hexagonal CoLaC (P6_3/mmc) by r2SCAN meta-GGA => E_form -0.12 eV/atom
orthorhombic AgHSe (Ama2) by HSE06 hybrid DFT => theoretical smallest direct band-gap energy E_g,dir 1.29 eV
CoSbS (P213) by DD-r²SCANH with spin-orbit coupling => theoretical band gap E_g 1.02 eV; vs expt.: CoSbS (Pbca): optical gap = 0.62 eV (roughly, below 200 K, by extrapolating the optical absorption edge, on a single crystal)
KBiO2 (Fdd2) by HSE06 hybrid DFT => theoretical band gap E_g 3.62 eV